Computed values

## BaCuAsS4 (I-4)
r²SCAN+rVV10 results
remark: without LO-TO splitting
highest Γ-point phonon frequency: 381 1/cm

## Sr$_{2}$Ir(OH)$_{8}$ (#14)
r2SCAN meta-GGA results
remark: without LO-TO splitting
highest Γ-point phonon frequency: 3761 1/cm

## BaSr$_{2}$CrF$_{8}$ (#2)
r²SCAN+U results
remark: without LO-TO splitting
highest Γ-point phonon frequency: 472 1/cm

## BaCu(SeO3)2 (C2/c)
r2SCAN meta-GGA results
remark: without LO-TO splitting
highest Γ-point phonon frequency: 840 1/cm

## TlMgAsO$_{4}$·6H$_{2}$O (#31)
r²SCAN+rVV10 results
remark: has imaginary modes; without LO-TO splitting
highest Γ-point phonon frequency: 3528 1/cm

## Ho$_{2}$O$_{2}$(CN$_{2}$) (#164)
r2SCAN meta-GGA results
remark: without LO-TO splitting
highest Γ-point phonon frequency: 2137 1/cm

## langasite-type La$_{3}$Zn$_{3}$Ge$_{2}$SbO$_{14}$
r2SCAN meta-GGA results
remark: has imaginary modes; without LO-TO splitting
highest Γ-point phonon frequency: 782 1/cm

## Sr$_{4}$BiO(PO$_{4}$)$_{3}$ (#11)
r2SCAN meta-GGA results
remark: has imaginary modes; without LO-TO splitting
highest Γ-point phonon frequency: 1121 1/cm

## YSiO (#166)
r2SCAN meta-GGA results
remark: without LO-TO splitting
highest Γ-point phonon frequency: 452 1/cm

## BaLaAlSe$_{4}$ (#11)
r²SCAN+rVV10 results
remark: has imaginary modes; without LO-TO splitting
highest Γ-point phonon frequency: 401 1/cm

## La$_{4}$Bi$_{2}$O$_{9}$ (#1)
r2SCAN meta-GGA results
remark: without LO-TO splitting
highest Γ-point phonon frequency: 583 1/cm

## praseodymium oxybromide (#129)
r²SCAN+rVV10 results
remark: without LO-TO splitting
highest Γ-point phonon frequency: 468 1/cm

## BaIrO3 (C2/c)
r2SCAN meta-GGA results
remark: without LO-TO splitting
highest Γ-point phonon frequency: 611 1/cm

## Hf(SeO$_{4}$)$_{2}$ (#164)
r²SCAN+rVV10 results
remark: has imaginary modes; without LO-TO splitting
highest Γ-point phonon frequency: 1039 1/cm

## Li$_{6}$Sr$_{3}$Ta$_{2}$O$_{11}$ (#51)
r2SCAN meta-GGA results
remark: without LO-TO splitting
highest Γ-point phonon frequency: 805 1/cm

## CaMgPt (Pnma)
r2SCAN meta-GGA results
remark: without LO-TO splitting
highest Γ-point phonon frequency: 268 1/cm

## ZnSc$_{2}$Se$_{4}$ (#227)
r2SCAN meta-GGA results
remark: without LO-TO splitting
highest Γ-point phonon frequency: 308 1/cm

## barium orthosilicate (#11)
r2SCAN meta-GGA results
remark: without LO-TO splitting
highest Γ-point phonon frequency: 909 1/cm
lab value: Ba2SiO4 (Pnma): highest zone-centre phonon 910 cm⁻¹ (powder, Raman)

## MgSbAsO$_{6}$ (#163)
r2SCAN meta-GGA results
remark: without LO-TO splitting
highest Γ-point phonon frequency: 739 1/cm

## antimony sulfochloride (#62)
r²SCAN+rVV10 results
remark: has imaginary modes; without LO-TO splitting
highest Γ-point phonon frequency: 328 1/cm

## Sr$_{2}$YMoO$_{6}$ (#12)
r²SCAN+U results
remark: without LO-TO splitting
highest Γ-point phonon frequency: 789 1/cm

## Mn$_{2}$FeF$_{6}$ (#136)
r²SCAN+U results
remark: without LO-TO splitting
highest Γ-point phonon frequency: 484 1/cm

## AgAlP$_{2}$S$_{6}$ (#5)
r²SCAN+rVV10 results
remark: without LO-TO splitting
highest Γ-point phonon frequency: 561 1/cm

## Ba2FeNbO6 (Fm-3m)
r²SCAN+U results
remark: without LO-TO splitting
highest Γ-point phonon frequency: 771 1/cm

## CuZnF$_{5}$ (#14)
r2SCAN meta-GGA results
remark: without LO-TO splitting
highest Γ-point phonon frequency: 605 1/cm

## Gd$_{3}$Y$_{13}$O$_{24}$ (#1)
r2SCAN meta-GGA results
remark: without LO-TO splitting
highest Γ-point phonon frequency: 587 1/cm

## SrAgScSe3 (P21/m)
r2SCAN meta-GGA results
remark: without LO-TO splitting
highest Γ-point phonon frequency: 250 1/cm

## C6H4Cl3CsN2O3 (P21/m)
r²SCAN+rVV10 results
remark: has imaginary modes; without LO-TO splitting
highest Γ-point phonon frequency: 3638 1/cm

## MgCrO4·5H2O (P-1)
r²SCAN+rVV10 results
remark: without LO-TO splitting
highest Γ-point phonon frequency: 3666 1/cm

## Na$_{5}$Nd$_{4}$Ge$_{4}$O$_{16}$F (#82)
r2SCAN meta-GGA results
remark: without LO-TO splitting
highest Γ-point phonon frequency: 810 1/cm

## MgB$_{12}$C$_{2}$ (#74)
r2SCAN meta-GGA results
remark: without LO-TO splitting
highest Γ-point phonon frequency: 1241 1/cm

## Gd$_{2}$HfO$_{5}$ (#63)
r2SCAN meta-GGA results
remark: without LO-TO splitting
highest Γ-point phonon frequency: 700 1/cm